sodium carbide (No. 71) was studied in r2SCAN, where its volume equals 17.6 Å³/atom. Experimentally, it has a volume of 18.05 Å³/atom (diffraction).

NbPS (No. 71) was studied in PET-OMAD-S (machine-learned potential), where its volume equals 15.8 Å³/atom. In experiments on NbPS (Immm), the volume is 16.08 Å³/atom (diffraction).

Within PBEsol, Ag4GeMg2SiTe8 (No. 5) is found to have a volume of 30.6 Å³/atom.

Within Stillinger-Weber (force field), cadmium telluride is found to have a volume of 34.0 Å³/atom. In experiments on it, the volume is 34.01 Å³/atom (diffraction).

SeTeZn2 (No. 31) was studied in MACE-MPA-0 (machine-learned potential), where its volume equals 26.6 Å³/atom.

Within SevenNet-l3i5+D3(BJ) (machine-learned potential), GeSnO4 (P21/c) is found to have a volume of 10.9 Å³/atom.

Within LDA, WMoSi4 (P4/mmm) is found to have a volume of 13.1 Å³/atom.

Within MACE-MPA-0 (machine-learned potential), tetragonal BaPbO3 (I4/mcm) is found to have a volume of 16.4 Å³/atom. As measured, BaPbO3 (C2/m) has a volume of 15.47 Å³/atom (diffraction).

MoNb2S10W2 (No. 8) was studied in rVV10, where its volume equals 19.0 Å³/atom.

CdMg3STe3 (No. 25) was studied in PBE, where its volume equals 31.6 Å³/atom.

Within PBE, C3GeO16Si4 (No. 5) is found to have a volume of 11.7 Å³/atom.

SSe3W2 (No. 12) was studied in PET-MAD-S 1.6+D3(BJ) (machine-learned potential), where its volume equals 20.1 Å³/atom.

Within r2SCAN, Al3AsPSb (No. 20) is found to have a volume of 24.1 Å³/atom.

Within PET-OMAD-S (machine-learned potential), SSeSi2Zr2 (No. 99) is found to have a volume of 17.3 Å³/atom.

Within vdW-DF-cx, antiperovskite CTlY3 is found to have a volume of 23.2 Å³/atom.

Within r2SCAN, GaB5Sb3As3 (Cm) is found to have a volume of 17.3 Å³/atom.